First-principles data

Within r²SCAN, CaAlSiH (space group P3m1) is found to have a formation enthalpy of -0.5 eV atom⁻¹.

Within optB86b-vdW, BaZnAl (space group Cmcm) is found to have a formation enthalpy of -0.2 eV atom⁻¹.

Within r²SCAN, the Sr-Pt-Cu compound Sr2Pt2Cu (space group Immm) is found to have a formation enthalpy of -0.7 eV atom⁻¹.

Within r2SCAN+rVV10, CsCuZrSe3 (cesium copper zirconium selenide) (space group Cmcm) is found to have a formation enthalpy of -1.3 eV atom⁻¹.

Within r²SCAN, As1 N1 O1 Th2 (space group P3m1) is found to have a formation enthalpy of -2.5 eV atom⁻¹.

Zn15Be16SnTe32 (space group I-4m2) was studied in HSEsol, where its formation enthalpy equals -0.5 eV atom⁻¹.

In4SeS5 (space group P3m1) was studied in r2SCAN+rVV10, where its formation enthalpy equals -0.7 eV atom⁻¹.

Within r²SCAN, LiBa3N (lithium barium nitride) (space group C2/m) (NSP calculation) is found to have a formation enthalpy of -0.4 eV atom⁻¹.

Cu3AuIn4Te8 (copper gold indium telluride) (space group P1) was studied in r2SCAN+rVV10, where its formation enthalpy equals -0.3 eV atom⁻¹.

monticellite (CaMgSiO4) was studied in r2SCAN+rVV10, where its formation enthalpy equals -3.3 eV atom⁻¹. Experiment gives CaMgSiO4 (Pnma) a formation enthalpy of -2261.9 kJ/mol (298 K).

the Ca-Cu-Sn compound Ca3Cu4Sn4 (space group Immm) was studied in r²SCAN, where its formation enthalpy equals -0.4 eV atom⁻¹.

the Np-Pd compound NpPd8 (space group I4/mmm) was studied in r²SCAN, where its formation enthalpy equals -0.4 eV atom⁻¹.

Within r2SCANh, C1 Ge7 Mg16 N32 Si8 (space group P1) is found to have a formation enthalpy of -1.0 eV atom⁻¹.

Within OFR2, δ-Cr is found to have a formation enthalpy of 0.1 eV atom⁻¹.

CaSi (calcium silicide) (space group Pnma) (NSP calculation) was studied in r²SCAN, where its formation enthalpy equals -0.6 eV atom⁻¹. When CaSi (Cmcm) is measured, the formation enthalpy is -99.2 kJ/mol, or -0.514 eV per atom (give or take 0.023, at 298 K, from vapour pressures by Knudsen effusion).

KNdO2 (potassium neodymium oxide) (space group R-3m) was studied in r²SCAN, where its formation enthalpy equals -2.8 eV atom⁻¹.